DFT results

DFT-PBE run on 2H-CuGaO2, Zn at the Ga position (Zn_{Ga}), 12.5% Zn substitution finished: lattice constant a = 3.036 Å, lattice constant c = 11.53 Å, mean distance from the doped site to its 6 nearest neighbours = 2.096 Å, change in volume per atom = 0.657 %
rev-vdW-DF2 run on hexagonal Ta1 Te4 W1 (space group P-6m2, hexagonal), Sc at the W position (Sc_{W}), 25% Sc substitution finished: lattice constant a = 3.642 Å, lattice constant c = 13.91 Å, mean distance from the doped site to its 6 nearest neighbours = 2.864 Å, change in volume per atom = 1.740 %
r2SCAN+rVV10 run on rhombohedral Bi2 Ge1 Se4 (space group R3m, rhombohedral), Li at the Ge position (Li_{Ge}), on 1 of 4 sublattice sites finished: lattice constant a = 4.073 Å, lattice constant c = 39.77 Å, mean distance from the doped site to its 3 nearest neighbours = 2.585 Å, change in volume per atom = -0.319 %
DFT-PBEsol run on CoNiB2 (space group Pmn21) finished: lattice constant a = 2.971 Å, lattice constant b = 5.347 Å, lattice constant c = 3.879 Å, density = 7.505 g/cm³, mean distance to the nearest neighbour = 1.943 Å, shortest distance between two atoms = 1.797 Å
DFT-PBEsol run on IrPtGeSi (space group P21/m) finished: lattice constant a = 5.452 Å, lattice constant b = 3.614 Å, lattice constant c = 6.165 Å, density = 13.34 g/cm³, mean distance to the nearest neighbour = 2.425 Å, β of the conventional cell = 90.60 °
DFT-PBE run on trigonal Ge3 Si1 (space group P3m1, trigonal) finished: lattice constant a = 4.005 Å, lattice constant c = 6.609 Å
DFT-PBEsol run on brunogeierite (GeFe2O4) finished: lattice constant a = 8.342 Å [experiment: a = 8.411 Å (spinel, normal spinel)]
DFT-r2SCAN run on trigonal Al3 As2 P1 (space group P3m1, trigonal), Ge at the P position (Ge_{P}), on 1 of 4 sublattice sites finished: lattice constant a = 3.991 Å, lattice constant c = 9.738 Å, mean distance from the doped site to its 4 nearest neighbours = 2.458 Å, change in volume per atom = 1.398 %
DFT-PBE run on orthorhombic Ag1 As2 Cu1 Te2 (space group Pmn2_1, orthorhombic) finished: lattice constant a = 4.308 Å, lattice constant b = 12.81 Å, lattice constant c = 5.996 Å, density = 5.784 g/cm³, mean distance to the nearest neighbour = 2.533 Å, shortest distance between two atoms = 2.410 Å
DFT-PBE run on rhombohedral Al3 As1 Ga1 Sb3 (space group R3m, rhombohedral) finished: lattice constant a = 4.319 Å, lattice constant c = 42.29 Å, density = 4.309 g/cm³, mean distance to the nearest neighbour = 2.613 Å, shortest distance between two atoms = 2.494 Å
DFT-PBE run on FeSi-type RuSi finished: lattice constant a = 4.734 Å [experiment: a = 4.7 Å (cubic, T^4)]
DFT-r2SCAN run on gamma-CuI, Te at the I position (Te_{I}), on 1 of 16 sublattice sites finished: lattice constant a = 6.016 Å, mean distance from the doped site to its 4 nearest neighbours = 2.485 Å, change in volume per atom = -0.114 %
DFT-r2SCAN run on rhombohedral Ga1 In3 P4 (space group R3m, rhombohedral) finished: lattice constant a = 4.095 Å, lattice constant c = 40.22 Å
PBE+D3(BJ) run on MgZnO2 (space group Pmma), Mn substituting for Zn, 1 in 8 finished: lattice constant a = 4.317 Å, lattice constant b = 3.500 Å, lattice constant c = 6.022 Å, mean distance from the doped site to its 5 nearest neighbours = 2.101 Å, change in volume per atom = 0.611 %
DFT-r2SCAN run on In3GaP2As2 (space group R3m), Se substituting for As (next to 3 Ga and 1 In), 1 in 8 finished: lattice constant a = 4.195 Å, mean distance from the doped site to its 4 nearest neighbours = 2.662 Å, change in volume per atom = 1.271 %
DFT-PBEsol run on rhombohedral Au2 Mg1 Pb1 Sn2 (space group R3m, rhombohedral), Ge at the Sn position (Ge_{Sn}) (3-fold site), 7.14% Ge substitution finished: lattice constant a = 4.582 Å, lattice constant c = 23.88 Å, mean distance from the doped site to its 3 nearest neighbours = 2.667 Å, change in volume per atom = -0.598 %
DFT-PBE run on orthorhombic Ge1 O4 Sn1 (space group Cmmm, orthorhombic) finished: lattice constant a = 6.527 Å, lattice constant b = 6.645 Å, lattice constant c = 3.087 Å
DFT-PBE run on trigonal Cd1 I1 Mg1 P1 (space group P3m1, trigonal), S at the P position (S_{P}), 1 in every 9, with -1% equibiaxial strain parallel to (0001) in the ordered crystal's frame finished: lattice constant a = 4.302 Å, lattice constant c = 8.217 Å, mean distance from the doped site to its 4 nearest neighbours = 2.540 Å, change in volume per atom = 0.357 %
DFT-PBE run on ε-Hf3N2 finished: lattice constant a = 3.223 Å, lattice constant c = 23.37 Å, density = 13.35 g/cm³, mean distance to the nearest neighbour = 2.276 Å, shortest distance between two atoms = 2.263 Å [experiment: a = 3.206, c = 23.26 Å (ε, X-ray powder diffraction)]
DFT-PBEsol run on rock-salt CdSe finished: lattice constant a = 5.636 Å, density = 7.102 g/cm³, mean distance to the nearest neighbour = 2.818 Å, mean distance from Se to its 6 nearest neighbours = 2.818 Å [experiment: CdSe (P63mc): density = 5.66 g/cm³]
DFT-PBEsol run on trigonal Ga1 In2 Sb3 (space group P3m1, trigonal) finished: lattice constant a = 4.515 Å, lattice constant c = 11.08 Å, density = 5.642 g/cm³, mean distance to the nearest neighbour = 2.734 Å, shortest distance between two atoms = 2.651 Å
DFT-PBE run on tetragonal Mn1 Sn2 (space group I4/mcm, tetragonal), Mo at the Mn position (Mo_{Mn}), 25% Mo substitution finished: lattice constant a = 6.687 Å, lattice constant c = 5.432 Å, mean distance from the doped site to its 10 nearest neighbours = 2.840 Å, change in volume per atom = 2.646 %
DFT-r2SCAN run on tetragonal Mg1 S4 Sc2 (space group I4_1/amd, tetragonal), Pb at the Sc position (Pb_{Sc}), on 1 of 8 sublattice sites finished: lattice constant a = 7.583 Å, lattice constant c = 10.77 Å, mean distance from the doped site to its 6 nearest neighbours = 2.768 Å, change in volume per atom = 2.145 %
PBE+D3(BJ) run on trigonal Nb2 S5 Se3 W2 (space group P3m1, trigonal), Bi at the Se position (Bi_{Se}) (site 2 of 3), on 1 of 9 sublattice sites finished: lattice constant a = 3.246 Å, lattice constant c = 25.12 Å, mean distance from the doped site to its 3 nearest neighbours = 3.037 Å, change in volume per atom = 0.859 %
DFT-PBE run on double perovskite Sr2CoReO6 finished: lattice constant a = 5.584 Å, lattice constant c = 8.011 Å [experiment: a = 5.566, c = 7.951 Å (rock-salt-ordered double perovskite)]
DFT-r2SCAN run on tetragonal O4 Ru1 Ti1 (space group P-42_1m, tetragonal) finished: lattice constant a = 4.611 Å, lattice constant c = 5.912 Å
DFT-PBEsol run on rhombohedral Ba1 O6 Sr1 Ti2 (space group R3m, rhombohedral), Fe at the Ti position (Fe_{Ti}) (site 1 of 2), on 1 of 6 sublattice sites finished: lattice constant a = 5.540 Å, lattice constant c = 13.58 Å, mean distance from the doped site to its 6 nearest neighbours = 1.908 Å, change in volume per atom = -2.572 %
DFT-PBEsol run on tetragonal Au1 Hf2 (space group I4/mmm, tetragonal) finished: lattice constant a = 3.206 Å, lattice constant c = 11.52 Å, density = 15.54 g/cm³, mean distance to the nearest neighbour = 2.935 Å, shortest distance between two atoms = 2.935 Å [experiment: a = 3.231, c = 11.606 Å (diffraction)]
DFT-PBE run on Sb3 Sc1 Se2 Te4, nanosheet finished: lattice constant a = 4.162 Å, lattice constant b = 7.350 Å, height between the outermost atoms = 7.093 Å
DFT-PBEsol run on Ag5CuSn2 (space group Pm), Au substituting for Ag (site 3 of 5), 20% Au finished: lattice constant a = 5.038 Å, lattice constant b = 4.727 Å, lattice constant c = 5.889 Å, mean distance from the doped site to its 12 nearest neighbours = 2.926 Å, change in volume per atom = 0.222 %
DFT-PBEsol run on α-quartz SiO2 (space group P3_121, trigonal) finished: lattice constant a = 4.958 Å, lattice constant c = 5.453 Å, density = 2.578 g/cm³, mean distance to the nearest neighbour = 1.621 Å, mean distance from Si to its 4 nearest neighbours = 1.623 Å [experiment: a = 4.914, c = 5.405 Å (α-quartz), density = 2.65 g/cm³ (β-quartz (low-temperature, trigonal), 298 K)]
DFT-PBEsol run on monoclinic Pd7 Se2 (space group P2_1/c, monoclinic) finished: lattice constant a = 5.529 Å, lattice constant b = 5.346 Å, lattice constant c = 9.355 Å, density = 10.87 g/cm³, mean distance to the nearest neighbour = 2.456 Å, β of the conventional cell = 93.68 ° [experiment: a = 5.495, b = 5.37, c = 9.441 Å (diffraction, on the paper's own axes)]